Calculated properties

AlAsInP (Pmm2), [001] axis strained uniaxially by +0.75% / rMS-RPBEl / volume 24.8 Å³ per atom
BaGeO6Te (P-6c2) / SevenNet-l3i5 (machine-learned potential) / formation energy -1.80 eV per atom
CuIr2Mo (I4/mmm) / MACE-MPA-0 (machine-learned potential) / volume 14.0 Å³ per atom
La2Au4ZnCd3 (C222) / OFR2 (remark: doubtful: it includes the strain energy of another functional's geometry) / energy of mixing from LaAu2Zn2 and LaAu2Cd2 in the I4/mmm structure 7.768 meV/atom
TbRu2B2 (I4/mmm), -1% uniaxial strain along [110] / HSEsol / density of states within about 0.2 eV of the Fermi level 0.259 states/eV per atom / spin polarisation near the Fermi level 9.16 % / largest spin moment on one atom 6.052 μB
SnGeSeTe (P21/m) / AK13 / computed smallest direct gap 0.904 eV
AlGaN4Sc2 (P4/mmm), at 3 gigapascals / HSE06 hybrid DFT / computed smallest direct gap 1.920 eV
sodium carbodiimide (C2/m) / GAM / static dielectric constant 6.7
tetragonal hafnium(IV) oxide / r2SCAN meta-GGA / volume 10.9 Å³ per atom [expt.: HfO2 (P21/c): volume = 11.53 Å³/atom (diffraction)]
Pb2SnSSe2 (Imm2) / DFT (PBEsol) (remark: without LO-TO splitting) / highest zone-center phonon frequency 175 cm⁻¹
AlIn2N4Sc (R3m), (0001) biaxial strain, ε = +2% / PET-MAD-S 1.6+D3(BJ) (machine-learned potential) / energy relative to the unstrained cell 13.22 meV/atom / mean in-plane stress, positive in tension 9.252 GPa
CN4Nb3Ta2 (P-6m2) / r2SCAN meta-GGA / resistivity at 300 K 26.0 μΩ cm
AlBaGa (P4/nmm) / DFT (PBEsol) / volume 26.7 Å³ per atom
BeHgS2 (Pmn2_1) / DFT (PBEsol) / longitudinal speed of sound in a polycrystal 4.363 km/s / transverse speed of sound in a polycrystal 2.307 km/s / elastic Debye temperature 288.9 K
Al3As2P (P6_3mc) / DFT-LDA (remark: doubtful: it includes the strain energy of another functional's geometry) / formation energy -0.50 eV per atom
Nb2Te (P4/nmm) / HSE06+D3(BJ) / volume 19.6 Å³ per atom
CuIn2Ni (P4/mmm) / HSE06 hybrid DFT / computed band gap 0.00 eV
PbGe7 (Pmm2) / HSE06 hybrid DFT / volume 24.9 Å³ per atom
AuSbSn2 (C2/m) / r²SCAN+SOC / computed band gap 0.00 eV
Al3MgRu2 (P4/mmm) / r2SCAN meta-GGA / density of states within about 0.2 eV of the Fermi level 0.213 states/eV per atom
columbium, [001] axis strained uniaxially by -1.5% / HSE03+SOC / computed band gap 0.00 eV [expt.: unstrained Nb (Im-3m): band gap = 0 eV (a metal, no gap)]
AlBAs2 (P-4m2), -3% biaxial strain in the (100) plane, other dimensions held / WC / energy relative to the unstrained cell 27.47 meV/atom / mean in-plane stress, positive in tension -8.449 GPa
HgI6RhTl (P312) / PET-MAD-S 1.6 (machine-learned potential) / elastic constant C44 6.98 GPa / Poisson's ratio (Hill average) 0.357 / longitudinal speed of sound in a polycrystal 1.845 km/s / transverse speed of sound in a polycrystal 0.870 km/s / elastic Debye temperature 85.14 K
Cr2Ti3 (R-3m) / LAK / volume 15.2 Å³ per atom